r²SCAN run on NaScZr2N4 in R-3m finished: shear modulus = 99 GPa, Young's modulus = 243 GPa
r²SCAN run on V12WN3 in P-1 finished: shear modulus = 101 GPa, Young's modulus = 266 GPa
r²SCAN+D4 run on NbSe2Br2 in C2/m finished: shear modulus = 14 GPa, Young's modulus = 35 GPa
r²SCAN run on Li3Ag4CuCd4In8S20 in I-4 finished: shear modulus = 17 GPa, Young's modulus = 45 GPa
r²SCAN run on CoIr14Ga16 in Fm-3m finished: shear modulus = 82 GPa, Young's modulus = 219 GPa
r²SCAN run on Hf5Si3 in Pnma finished: shear modulus = 87 GPa, Young's modulus = 218 GPa
r²SCAN run on Lu3SnNb3WO16 in P2 finished: shear modulus = 51 GPa, Young's modulus = 133 GPa
r²SCAN run on MgFe2O4 in P2/c finished: shear modulus = 82 GPa, Young's modulus = 215 GPa [experiment: MgFe2O4 (alloy, Fd-3m): shear modulus 80.1 GPa (ultrasonics at 300 MPa)]
r²SCAN+rVV10 run on LaMgAgAs2 in P3m1 finished: shear modulus = 39 GPa, Young's modulus = 99 GPa
r²SCAN+U run on orthorhombic CrVO4 in Cmcm finished: shear modulus = 63 GPa, Young's modulus = 159 GPa
r²SCAN run on NaSi19C18H15 in P1 finished: shear modulus = 35 GPa, Young's modulus = 85 GPa
r²SCAN run on MgHf3C2 in P63/mmc finished: shear modulus = 78 GPa, Young's modulus = 193 GPa
r²SCAN run on Hf3PtSb7 in Pnma finished: shear modulus = 55 GPa, Young's modulus = 139 GPa
r²SCAN run on NaSbS2 in R3 finished: shear modulus = 8 GPa, Young's modulus = 19 GPa
r²SCAN run on Hf2Si2SbAs in Pmma finished: shear modulus = 91 GPa, Young's modulus = 218 GPa
r²SCAN run on Ti2Mo6Al in P-3m1 finished: shear modulus = 60 GPa, Young's modulus = 164 GPa
GGA-PBEsol run on Y2Zr2O7 in Fd-3m finished: shear modulus = 93 GPa, Young's modulus = 237 GPa
r²SCAN+rVV10 run on NdAgCl4 in P3 finished: shear modulus = 18 GPa, Young's modulus = 49 GPa
r²SCAN+rVV10 run on KInO2 in R-3m finished: shear modulus = 57 GPa, Young's modulus = 144 GPa
r²SCAN+rVV10 run on W2MoTe6 in Cm finished: shear modulus = 28 GPa, Young's modulus = 67 GPa
r²SCAN+rVV10 run on Li5GaAs2S in I-4m2 finished: shear modulus = 38 GPa, Young's modulus = 89 GPa
r²SCAN run on Sr4Al6O13 in I-43m finished: shear modulus = 30 GPa, Young's modulus = 80 GPa
r²SCAN run on GeAs in R-3 finished: shear modulus = 10 GPa, Young's modulus = 25 GPa
r²SCAN+U run on SmNiO3 in R-3 finished: shear modulus = 84 GPa, Young's modulus = 219 GPa
r²SCAN run on Al2VO4 in Imma finished: shear modulus = 85 GPa, Young's modulus = 224 GPa
r²SCAN+rVV10 run on CuAlSn2P4 in I-4 finished: shear modulus = 45 GPa, Young's modulus = 115 GPa
r²SCAN run on PbIr2S4 in Fd-3m finished: shear modulus = 17 GPa, Young's modulus = 48 GPa
r²SCAN+rVV10 run on MoGa6Al7Sb6As7Cl in R3 finished: shear modulus = 29 GPa, Young's modulus = 73 GPa
r²SCAN+rVV10 run on NaZnSbSe4 in I-4 finished: shear modulus = 9 GPa, Young's modulus = 24 GPa
r²SCAN run on HfPd3 in P63/mmc finished: shear modulus = 75 GPa, Young's modulus = 199 GPa
r²SCAN+D4 run on GaHfSe3 in R-3 finished: shear modulus = 19 GPa, Young's modulus = 48 GPa
r²SCAN+rVV10 run on Hg4GeS6 in Cc finished: shear modulus = 18 GPa, Young's modulus = 48 GPa